Simulation summary

| Formula | Symmetry | System | Functional | Remark | Highest Γ-point phonon frequency [cm^-1] | observed |
|---|---|---|---|---|---|---|
| MgAl2O4 | Cmcm | +2.25% uniaxial strain along [100], other dimensions held | PBEsol | without LO-TO splitting | 777 | unstrained MgAl2O4 (cubic spinel, Fd-3m): highest zone-centre phonon 782 cm⁻¹ (single crystal, Raman spectroscopy) |
| monoclinic thallium barium tin telluride (Tl$_2$BaSn$_2$Te$_4$) | C2/m, no. 12 | -1.5% uniaxial strain along [010] | r2SCAN | without LO-TO splitting | 148 | - |
| monoclinic SrGeNb$_2$O$_8$ | C2/m, no. 12 | -3% biaxial strain in the (001) plane, other dimensions held | r2SCAN | without LO-TO splitting | 917 | - |
| trigonal Ge$_4$SiC$_3$ | P3m1, no. 156 | - | MACE-MPA-0 (machine-learned potential) | without LO-TO splitting | 717 | - |
| PtRhB2 | I-4m2 | - | PET-MAD-S 1.6 (machine-learned potential) | without LO-TO splitting | 831 | - |
| cubic Ta-Co compound TaCo | Pm-3m, no. 221 | on the lattice of VCo | HSEsol | without LO-TO splitting | 285 | - |
| trigonal sodium lithium actinium phosphide (NaLi$_2$AcP$_2$) | P-3m1, no. 164 | -1.5% biaxial strain in the (0001) plane | r2SCAN | without LO-TO splitting | 388 | - |
| tetragonal cadmium tin selenide (CdSn$_3$Se$_4$) | P4/mmm, no. 123 | +3% shear strain between [100] and [001] | r2SCAN | without LO-TO splitting | 148 | - |